Crystal; Symmetry; Case; Theory; Remark; Result; lab value
palmierite-type Nb₂Ba₃O₈; -; -1% biaxial strain in the (10-10) plane; HSE06+BSE; -; "binding energy of the lowest direct exciton 1.218 eV; energy of the lowest bright exciton 5.133 eV; refractive index at 589 nm with excitons 1.994"; -
Y₃In₃Bi₂O₁₄ (yttrium indium bismuth oxide); C2; -; BLYP; doubtful: it includes the strain energy of another functional's geometry; formation energy -2.02 eV/atom; -
KAl2NbO6; R3; -; MACE-MPA-0 (machine-learned potential); -; "elastic constant C44 39.10 GPa; Poisson's ratio (Hill average) 0.306; longitudinal speed of sound in a polycrystal 6.641 km/s; transverse speed of sound in a polycrystal 3.509 km/s; elastic Debye temperature 525.4 K"; -
HfPdCuSn; F-43m; -; r2SCAN+SOC; -; volume 16.9 Å³/atom; -
intermetallic TaMoRu₃Ag₃; P6̄m2; on the lattice of TaMoRu3Pt3; rev-vdW-DF2; -; computed band gap 0.00 eV; -
intermetallic MoCuAl₄; P4/mmm; -; DFT-PBEsol; without LO-TO splitting; highest zone-center phonon 330 cm-1; -
Sc₄CS₃; I4/mmm; -; hybrid DFT (HSE06); -; computed band gap 0.00 eV; -
intermetallic Y₂Ag₃; I4/mmm; -; DFT-PBEsol; -; "lowest optical phonon at the zone centre (negative if imaginary) 82.62 cm⁻¹; resistivity from phonons at 300 K (in the basal plane) 23.73 μΩ cm; resistivity from phonons at 300 K (along c) 27.67 μΩ cm; electron-phonon coupling constant λ 0.402; electrons' mean free path at 300 K 6.446 nm"; -
intermetallic Sr₈Co₃Ru; Pm3̄m; -; MACE-MPA-0 (machine-learned potential); -; "shear modulus (Hill average) 6.59 GPa; Young's modulus (Hill average) 17.49 GPa; elastic constant C11 50.18 GPa; elastic constant C12 0.15 GPa; elastic constant C44 1.44 GPa; Poisson's ratio (Hill average) 0.327"; -
intermetallic MoCr₇; I4/mmm; +2% biaxial strain in the (001) plane; hybrid DFT (HSE06); -; volume 12.1 Å³/atom; -
Al₃BN₃P; P3m1; on the lattice of Ga3BN3P; r2SCANh; -; computed smallest direct gap 2.092 eV; -
ordered K₀.₅Na₀.₅F; R3̄m; -; DD-r2SCANH; -; computed band gap 10.13 eV; -
LiCuInAlTe4; I-4; +1% uniaxial strain along [110]; PET-MAD-S 1.6 (machine-learned potential); -; "energy relative to the unstrained cell 0.401 meV/atom; uniaxial stress, positive in tension 0.443 GPa"; -
intermetallic In₂PtAg; P4/mmm; -; hybrid DFT (HSE06); -; density of states within about 0.2 eV of the Fermi level 0.243 states/eV per atom; -
ZrHfNbN₃ (zirconium hafnium niobium nitride); P3m1; -; DFT (r2SCAN); -; "lattice constant a 3.194 Å; lattice constant c 7.781 Å; density 9.773 g/cm³; mean distance to the nearest neighbour 2.232 Å; shortest distance from Nb to its first shell of neighbours 2.230 Å; longest distance from Nb to its first shell of neighbours 2.268 Å"; -
Hf4CuGa; I422; -; hybrid DFT (HSE06); -; "elastic constant C33 171.8 GPa; elastic constant C44 33.94 GPa; Poisson's ratio (Hill average) 0.331; longitudinal speed of sound in a polycrystal 3.844 km/s; transverse speed of sound in a polycrystal 1.933 km/s; elastic Debye temperature 240.7 K"; -
TaZnAl2; I-4m2; -; DFT-PBEsol; -; "elastic constant C13 70.00 GPa; elastic constant C33 245.7 GPa; elastic constant C44 101.6 GPa; Poisson's ratio (Hill average) 0.233; longitudinal speed of sound in a polycrystal 5.597 km/s; transverse speed of sound in a polycrystal 3.304 km/s"; -
intermetallic ScHf₃Nb₂; P6̄2m; -; DFT (r2SCAN); -; "density of states within about 0.2 eV of the Fermi level 1.137 states/eV per atom; Drude plasma energy (mean over directions) 2.695 eV; Drude plasma energy (in the basal plane) 2.657 eV; Drude plasma energy (along c) 2.768 eV; resistivity times mean free path, ρλ (mean over directions) 16.13 10⁻¹⁶ Ω m²; resistivity times mean free path, ρλ (in the basal plane) 17.27 10⁻¹⁶ Ω m²"; -
Cu₂O (copper oxide); Pn3̄m; -1.5% biaxial strain in the (111) plane; DFT-PBEsol; -; "energy relative to the unstrained cell 0.435 meV/atom; mean in-plane stress, positive in tension -0.264 GPa"; -
Al3BN2P2; P-4m2; +0.8% biaxial strain in the (001) plane; HISS; -; volume 12.8 Å³/atom; -
intermetallic Ti₃Pb; Cmcm; -; hybrid DFT (HSE06); -; volume 18.2 Å³/atom; -
AcGaF₆ (actinium gallium fluoride); R3̄m; at 8 GPa; DFT-PBEsol; -; "lowest optical phonon at the zone centre (negative if imaginary) -95.69 cm⁻¹; mean electronic relative permittivity 2.727; long-wavelength refractive index (mean over directions) 1.651; birefringence (extraordinary less ordinary index) 0.025"; -
rhombohedral Bi₂Se₃; R3̄m; +2.4% uniaxial strain along [11-20]; sX-LDA; -; computed band gap 0.55 eV; unstrained Bi2Se3 (rhombohedral alpha, R-3m): band gap = 0.35 eV
ordered Ba₀.₂₅Ca₀.₇₅O; Cmmm; -; DFT-PBEsol; -; "lowest optical phonon at the zone centre (negative if imaginary) 89.81 cm⁻¹; mean electronic relative permittivity 4.059; long-wavelength refractive index (mean over directions) 2.015"; -
ordered Ba₀.₅Sr₀.₅Sn₀.₅Ge₀.₅; Amm2; -; DFT (LDA); -; volume 32.0 Å³/atom; -
PbSnSeTe; P6₃mc; on the lattice of SnCdSeTe; r2SCAN+rVV10; without LO-TO splitting; highest zone-center phonon 185 cm-1; -
intermetallic Pd₃CuZn₂; P4/mmm; -; hybrid DFT (HSE06); -; formation energy -0.60 eV/atom; -
TiRuFeGe (titanium ruthenium iron germanide); F4̄3m; -; WC; -; formation energy -0.59 eV/atom; -
RbK₂F₃ (rubidium potassium fluoride); Immm; -; CAM-B3LYP; -; computed band gap 10.15 eV; -
In2AlP2As; I-4m2; at 2 GPa; DD-RSH-CAM; -; computed smallest direct gap 1.784 eV; -
intermetallic Ni₂CuZn; C2/m; on the lattice of Ir2CuZn; hybrid DFT (HSE06); doubtful; lowest optical phonon at the zone centre (negative if imaginary) -153.6 cm⁻¹; -
BaIn₂Sb (barium indium antimonide); P4mm; -; HISS; without LO-TO splitting; highest zone-center phonon 138 cm-1; -